Simulation summary

CaCuF₆ [R-3], biaxially strained by +1.6% in the (0001) plane; r²SCAN; total magnetic moment per atom 0.12 μ_B/atom
Mn2GaB6 [R-3m], on the lattice of Al2GaB6; HSE06; total magnetic moment per atom 0.91 μ_B/atom
PbRuTeO6 [P312], +2% biaxial strain in the (0001) plane; HSE06; total magnetic moment per atom 0.22 μ_B/atom
Br₆Pb₂V [C2/m], keeping the VPb₂I₆ lattice; HSE12s; total magnetic moment per atom 0.33 μ_B/atom
FI₃Rb₂V [Immm]; r²SCAN; total magnetic moment per atom 0.43 μ_B/atom
BiMn₂Rh₂Sb [P-4m2]; AM05; total magnetic moment per atom 1.17 μ_B/atom
Cl₆Ge₂Ni [P-3]; r2SCAN+rVV10; total magnetic moment per atom 0.22 μ_B/atom
TiCo5 [Cmmm]; r2SCAN+rVV10 (remark: doubtful); total magnetic moment per atom 1.15 μ_B/atom
CoHf₄Mg [P4/mmm]; optPBE-vdW; total magnetic moment per atom 0.07 μ_B/atom
HfVSe3Te [P3m1], on the lattice of HfSnSe3Te; HSE06+D3(BJ); total magnetic moment per atom 0.18 μ_B/atom
AsLaMn [P4/nmm]; rVV10+SOC; total magnetic moment per atom 0.36 μ_B/atom
CrF₆Y [R-3]; WC; total magnetic moment per atom 0.38 μ_B/atom
Heusler FeCo2Sn [Fm-3m]; TM; total magnetic moment per atom 1.47 μ_B/atom [observed: FeCo2Sn (Fm-3m): saturation moment per atom = 1.295 μB (film, 5 K, magnetometry)]
L12 CrNi3 [Pm-3m]; LAK; total magnetic moment per atom 1.08 μ_B/atom
FeCo3S4 [I-42m]; LDA; total magnetic moment per atom 0.00 μ_B/atom
Cu2CoSnS4 [I-42m]; HSE06 (remark: not the ground state); total magnetic moment per atom 0.38 μ_B/atom